HSE06 predicts that K2PtSbAs in P21 has a theoretical smallest valence-to-conduction band separation at the same k-point of 1.19 eV.
HSE06 gives RbInGa2 in Imm2, no. 44 a theoretical smallest valence-to-conduction band separation at the same k-point of 0.74 eV.
HSE06 predicts that BiPoF in R3m has a theoretical smallest valence-to-conduction band separation at the same k-point of 1.35 eV.
HSE06 predicts that Rb2NaLuF6 in P21/c, no. 14 has a theoretical smallest valence-to-conduction band separation at the same k-point of 8.46 eV and a mass density of 4.57 g/cc.
HSE06 predicts that ordered CsI0.75Br0.25 in Pmm2, no. 25 has a theoretical smallest valence-to-conduction band separation at the same k-point of 4.62 eV, a mass density of 2.91 g/cc and an energy above the convex hull of competing phases of 48 meV atom⁻¹.
HSE06 gives BaSrZrTiO6 in F-43m, no. 216 a theoretical smallest valence-to-conduction band separation at the same k-point of 3.95 eV, a mass density of 5.76 g/cc and an energy above the convex hull of competing phases of 29 meV atom⁻¹.
HSE06 predicts that NiGeAs2O6 in R3, no. 146 has a theoretical smallest valence-to-conduction band separation at the same k-point of 4.40 eV.
HSE06 gives NaAgCl2 in P63mc, no. 186 a theoretical smallest valence-to-conduction band separation at the same k-point of 4.14 eV.
HSE06 predicts that VBr4F in Fmm2, no. 42 has a theoretical smallest valence-to-conduction band separation at the same k-point of 1.46 eV.
Experiment gives SrTa2O6 (orthorhombic, Pnma) a band gap of 4.4 eV. HSE06 predicts that SrTa2O6 in P4/mmm, no. 123 has a theoretical smallest valence-to-conduction band separation at the same k-point of 4.25 eV, a mass density of 7.39 g/cc and an energy above the convex hull of competing phases of 22 meV atom⁻¹.
r²SCAN+U predicts that Ni2SiO4 in Cmmm, no. 65 has a theoretical smallest valence-to-conduction band separation at the same k-point of 3.90 eV.
HSE06 gives Ba3Si2O7 in R3m a theoretical smallest valence-to-conduction band separation at the same k-point of 4.11 eV, a mass density of 4.67 g/cc and an energy above the convex hull of competing phases of 123 meV atom⁻¹.
PBE predicts that ZrTi2O6 in P42/mnm, no. 136 has a theoretical smallest valence-to-conduction band separation at the same k-point of 2.21 eV.
HSE06 predicts that Rb2O in P63/mmc has a theoretical smallest valence-to-conduction band separation at the same k-point of 3.17 eV.
r²SCANh gives La2ZnHfO6 in P21/c, no. 14 a theoretical smallest valence-to-conduction band separation at the same k-point of 5.52 eV, a theoretical E_gap with SO coupling of 5.51 eV, a mass density of 7.76 g/cc and an energy above the convex hull of competing phases of 27 meV atom⁻¹.
HSE06 predicts that CaH(BH4) in Pmn21, no. 31 has a theoretical smallest valence-to-conduction band separation at the same k-point of 4.82 eV.
r²SCANh gives FeOsO4 in I41md, no. 109 a theoretical smallest valence-to-conduction band separation at the same k-point of 1.17 eV and a mass density of 8.14 g/cc.
HSE06 gives SrGaSnH in P3m1 a theoretical smallest valence-to-conduction band separation at the same k-point of 1.17 eV and an energy above the convex hull of competing phases of -20 meV atom⁻¹.
HSE06 gives CdMn4Se5 in I-4, no. 82 a theoretical smallest valence-to-conduction band separation at the same k-point of 2.91 eV.
HSE06 gives CuNbBr6 in P1 a theoretical smallest valence-to-conduction band separation at the same k-point of 2.14 eV.
HSEsol gives Mg2GeSiAs4 in I-4 a theoretical smallest valence-to-conduction band separation at the same k-point of 1.79 eV, a mass density of 3.96 g/cc and an energy above the convex hull of competing phases of 6 meV atom⁻¹.
HSE06 predicts that KAs in P212121, no. 19 has a theoretical smallest valence-to-conduction band separation at the same k-point of 1.33 eV.
r²SCANh gives Sr2ZrTiO6 in Fm-3m a theoretical smallest valence-to-conduction band separation at the same k-point of 3.79 eV, a mass density of 5.27 g/cc and an energy above the convex hull of competing phases of 25 meV atom⁻¹.
r²SCAN+rVV10 predicts that Li3Cr2TcO6 in C2/m, no. 12 has a theoretical smallest valence-to-conduction band separation at the same k-point of 0.82 eV.
HSE06 gives Na2Mg3Cl8 in R-3m, no. 166 a theoretical smallest valence-to-conduction band separation at the same k-point of 6.64 eV.
Experiment gives LiMgN (alloy, Fm-3m) a band gap of 3.2 eV (photoacoustic spectroscopy). Experiment gives LiMgN (antifluorite type) a density of 2.41 g/cm³. HSE06 gives orthorhombic LiMgN a theoretical smallest valence-to-conduction band separation at the same k-point of 3.49 eV, a mass density of 2.44 g/cc and an energy above the convex hull of competing phases of -67 meV atom⁻¹.
HSE06 predicts that BaMgZr2S6 in P-31m, no. 162 has a theoretical smallest valence-to-conduction band separation at the same k-point of 2.83 eV.
HSE06 gives PbICl in Pnma, no. 62 a theoretical smallest valence-to-conduction band separation at the same k-point of 3.61 eV.
When KCN (Fm-3m) is measured, the density is 1.55 g/cm³. HSE06 predicts that KCN in R-3m, no. 166 has a theoretical smallest valence-to-conduction band separation at the same k-point of 6.53 eV and a mass density of 1.80 g/cc.
r2SCAN gives Co3O4 in Cmmm, no. 65 a theoretical smallest valence-to-conduction band separation at the same k-point of 0.90 eV.
HSE06 predicts that ThSe2 in P-62m has a theoretical smallest valence-to-conduction band separation at the same k-point of 0.59 eV.
HSE06 gives Tl3Mn4F13 in I4/mmm, no. 139 a theoretical smallest valence-to-conduction band separation at the same k-point of 1.39 eV.